Simulation summary

Formula  Space group  Case  Functional  Remark  Result  measured
SnSrP<sub>2</sub>O<sub>8</sub>  C2/m  -  vdW-DF  -  mean electron mass 0.71 electron masses  -
powellite (MoCaO<sub>4</sub>)  -  -0.8% isotropic strain within the (100) plane  r²SCAN  -  volume 12.9 Å³ per atom  unstrained MoCaO4 (I41/a): volume 12.99 Å³/atom (298 K, diffraction)
Cu<sub>3</sub>As<sub>2</sub>O<sub>8</sub>  P-1  -2.25% axial strain along [100] at fixed cross-section  r²SCAN  not the ground state  net moment 0.23 μB per atom  -
FeNaF<sub>6</sub>  R-3  -  PBEsol  doubtful  hole mass (harmonic mean over directions) 4.421 m_e  -
Sc<sub>6</sub>AsN<sub>5</sub>  P31m  -0.5% isotropic strain within the (0001) plane  r²SCAN  -  volume 15.8 Å³ per atom  -
PbNbTiHf  P4mm  -  HSE06  -  lowest optical phonon at the zone centre (negative if imaginary) 98.86 cm⁻¹  -
P3-VNaS<sub>2</sub>  -  uniaxial [11-20] strain of +1%  SevenNet-0 (machine-learned potential)  not the ground state  energy relative to the unstrained cell 0.278 meV/atom; uniaxial stress, positive in tension 0.491 GPa  -
AgLuSi  P-62m  -  PBEsol  -  density of states within about 0.2 eV of the Fermi level 0.153 states/eV per atom  -
Nb3Mo3Ni2  P4mm  -  r²SCAN  -  density 9.281 g/cm³; mean distance to the nearest neighbour 2.639 Å; lattice constant a 4.340 Å; lattice constant c 6.497 Å; mean distance from the Nb site to its 12 nearest neighbours 2.872 Å  -
Al<sub>5</sub>In<sub>2</sub>As<sub>4</sub>P<sub>3</sub>  R3m  -  PBEsol  -  hole mass (harmonic mean over directions) 0.255 m_e  -
ReUB<sub>3</sub>  P6<sub>3</sub>/mmc  +2.4% axial strain along [11-20] at fixed cross-section  MACE-MPA-0 (machine-learned potential)  without LO-TO splitting  top optical phonon 825 cm⁻¹  -
ordered ScHf<sub>0.5</sub>Zr<sub>0.5</sub>Rh<sub>6</sub>  I4/mmm  -  v2-sregTM  -  density of states within about 0.4 eV of the Fermi level 0.906 states/eV per atom  -